Calculated properties

Au₂GaTi₃ in P4/mmm; HSE06; formation enthalpy -0.38 eV/atom
L12 Pd3Sn in Pm-3m, +3.6% biaxial strain in the (001) plane, other dimensions held; PET-OMat-S (machine-learned potential); energy relative to the unstrained structure 37.26 meV/atom; average in-plane normal stress (+ tensile, − compressive) 9.243 GPa
Ba₂SSe in P4/mmm, fixed Sr₂SSe cell; r2SCAN; ⟨dNN⟩ 3.081 angstrom; average nearest-neighbor distance at the 6-coordinate Ba site 3.081 angstrom
BeS₂Zn in P-4m2, [001] axis strained uniaxially by +3%; PET-OMat-S (machine-learned potential); energy relative to the unstrained structure 4.074 meV/atom; applied uniaxial stress (σ > 0 for tension) 2.619 GPa
Al₂InN₄Sc in C2/m; AM05; atomic volume 10.1 A^3/atom
Pb2ZnI6 in P-31m, on the lattice of Pb2CdI6; rev-vdW-DF2; theoretical min. direct gap 2.344 eV
thorium(IV) silicate in I4₁/amd; r2SCAN; formation enthalpy -3.68 eV/atom [measured: formation enthalpy -2118 kJ/mol (by oxide melt solution calorimetry)]
Al₂As₆BGa₃ in P3m1, +1.6% (0001) biaxial strain; r2SCAN (remark: without LO-TO splitting); highest optical phonon frequency at Γ 630 cm-1
NaMgSb in P4/nmm; LDA; formation enthalpy -0.53 eV/atom
RuIrCuAl3 in P2/m; HSE06; mean density of states in a window of roughly ±0.2 eV centred on EF 0.284 states/eV per atom
AlIn₄PSb₄ in R3m; PBEsol; mean density of states in a window of roughly ±0.2 eV centred on EF 0.038 states/eV per atom
TiVGaAl in Pmmm; HISS; theoretical Eg 0.00 eV